Computed values

MACE-MPA-0 (machine-learned potential) gives SrMg3S4 [Cmmm] (remark: without LO-TO splitting) a maximum zone-center phonon frequency (no LO-TO splitting) of 309 cm^-1.

r2SCAN predicts that AuCu<sub>3</sub>Zn<sub>4</sub> [P4/mmm] (shear strain of +4.5% between the [100] and [001] directions) (remark: without LO-TO splitting) has a maximum zone-center phonon frequency (no LO-TO splitting) of 221 cm^-1.

HSE06 gives PtIr<sub>2</sub>Cu<sub>3</sub> [P-6m2] ((0001)-plane biaxial strain: +2.25%) (remark: without LO-TO splitting) a maximum zone-center phonon frequency (no LO-TO splitting) of 227 cm^-1.

r2SCAN predicts that Al<sub>2</sub>AsSb [R3m] (-0.5% uniaxial strain parallel to [11-20]) (remark: without LO-TO splitting) has a maximum zone-center phonon frequency (no LO-TO splitting) of 362 cm^-1.

BEEF-vdW gives SiBr<sub>2</sub>Cl [C2/m] (under 0.5 GPa) (remark: without LO-TO splitting) a maximum zone-center phonon frequency (no LO-TO splitting) of 568 cm^-1.

PBEsol gives CdPbGeO<sub>4</sub> [Pmc2<sub>1</sub>] ((100)-plane biaxial strain: +0.8%) (remark: without LO-TO splitting) a maximum zone-center phonon frequency (no LO-TO splitting) of 496 cm^-1.

PBEsol predicts that SiGe [R-3m] ((11-20)-plane biaxial strain: +2%) (remark: without LO-TO splitting) has a maximum zone-center phonon frequency (no LO-TO splitting) of 471 cm^-1. In experiments on Si0.5Ge0.5 (diamond-type random alloy, Fd-3m), the highest zone-centre phonon is 490 cm⁻¹ (film, 300 K, Raman scattering).

rVV10 gives Hf<sub>2</sub>ZrSe<sub>2</sub>Te<sub>4</sub> [P3m1] (+0.8% uniaxial strain parallel to [11-20]) (remark: without LO-TO splitting) a maximum zone-center phonon frequency (no LO-TO splitting) of 220 cm^-1.

PBEsol gives PdCu4In [F-43m] (remark: without LO-TO splitting) a maximum zone-center phonon frequency (no LO-TO splitting) of 344 cm^-1.

PET-OMat-S (machine-learned potential) gives FeAl [Imma] (remark: without LO-TO splitting) a maximum zone-center phonon frequency (no LO-TO splitting) of 371 cm^-1.

PBEsol predicts that CdAs<sub>2</sub>PbO<sub>6</sub> [R3] (using the CdSb<sub>2</sub>PbO<sub>6</sub> cell parameters) (remark: without LO-TO splitting) has a maximum zone-center phonon frequency (no LO-TO splitting) of 707 cm^-1.

r2SCAN predicts that YNi<sub>4</sub>Sn [Cmmm] (remark: without LO-TO splitting) has a maximum zone-center phonon frequency (no LO-TO splitting) of 310 cm^-1.

r2SCAN predicts that Nb<sub>2</sub>Ru [P-3m1] (under 4 GPa) (remark: without LO-TO splitting) has a maximum zone-center phonon frequency (no LO-TO splitting) of 254 cm^-1.

r2SCAN predicts that orthorhombic CsSnBr<sub>3</sub> (remark: without LO-TO splitting) has a maximum zone-center phonon frequency (no LO-TO splitting) of 189 cm^-1.

PBEsol predicts that Li2AuH5 [I4mm] (remark: without LO-TO splitting) has a maximum zone-center phonon frequency (no LO-TO splitting) of 1987 cm^-1.

HSE06+D3(BJ) gives RaGa<sub>2</sub>H<sub>6</sub> [R3m] (remark: without LO-TO splitting) a maximum zone-center phonon frequency (no LO-TO splitting) of 1828 cm^-1.

LDA predicts that CaAgZnSi<sub>2</sub> [I-4m2] ((001)-plane biaxial strain: +3%) (remark: without LO-TO splitting) has a maximum zone-center phonon frequency (no LO-TO splitting) of 466 cm^-1.

PBEsol gives Pb5ZnSe2Te4 [P3m1] (remark: without LO-TO splitting) a maximum zone-center phonon frequency (no LO-TO splitting) of 183 cm^-1.

HSE06 gives L12 PtNi<sub>3</sub> [Pm-3m] ((001)-plane biaxial strain: +1.5%) (remark: without LO-TO splitting) a maximum zone-center phonon frequency (no LO-TO splitting) of 237 cm^-1.

r2SCAN predicts that AgZnInSe3 [Cm] (remark: without LO-TO splitting) has a maximum zone-center phonon frequency (no LO-TO splitting) of 229 cm^-1.

PET-OMAD-S+D3(BJ) (machine-learned potential) predicts that AuPS<sub>2</sub> [Cm] (+2.4% uniaxial strain parallel to [001]) (remark: without LO-TO splitting) has a maximum zone-center phonon frequency (no LO-TO splitting) of 623 cm^-1.

PBEsol predicts that CuCdGaS<sub>3</sub> [Cm] ((001)-plane biaxial strain: -1.5%) (remark: without LO-TO splitting) has a maximum zone-center phonon frequency (no LO-TO splitting) of 370 cm^-1.

GFN1-xTB (tight binding) predicts that WC-type ZrSe (remark: without LO-TO splitting) has a maximum zone-center phonon frequency (no LO-TO splitting) of 152 cm^-1.

r2SCAN gives SrSc2Se4 [Fd-3m] (on the lattice of SrLu2Se4) (remark: without LO-TO splitting) a maximum zone-center phonon frequency (no LO-TO splitting) of 245 cm^-1.

r²SCAN+D3(BJ) gives Cs<sub>3</sub>WO<sub>3</sub>F<sub>3</sub> [R3] (remark: without LO-TO splitting) a maximum zone-center phonon frequency (no LO-TO splitting) of 917 cm^-1.

r2SCAN predicts that Al<sub>5</sub>P<sub>4</sub>As [Imm2] (remark: without LO-TO splitting) has a maximum zone-center phonon frequency (no LO-TO splitting) of 453 cm^-1.

PBEsol predicts that RbLiZrF<sub>6</sub> [P312] (remark: without LO-TO splitting) has a maximum zone-center phonon frequency (no LO-TO splitting) of 568 cm^-1.

PBEsol gives Y<sub>2</sub>C<sub>3</sub>N<sub>6</sub> [C2/m] (remark: without LO-TO splitting) a maximum zone-center phonon frequency (no LO-TO splitting) of 2107 cm^-1.

PET-OMat-S (machine-learned potential) predicts that PbWO5 [Cm] (remark: without LO-TO splitting) has a maximum zone-center phonon frequency (no LO-TO splitting) of 849 cm^-1.

PBEsol gives TiSi4C5 [I-4] (remark: without LO-TO splitting) a maximum zone-center phonon frequency (no LO-TO splitting) of 808 cm^-1.

r2SCAN gives VPt3 [Pm-3m] (-1.5% uniaxial strain along [001]) (remark: without LO-TO splitting) a maximum zone-center phonon frequency (no LO-TO splitting) of 193 cm^-1.

PET-MAD-S 1.6 (machine-learned potential) predicts that NbTaWMo [Pmmm] (remark: without LO-TO splitting) has a maximum zone-center phonon frequency (no LO-TO splitting) of 212 cm^-1.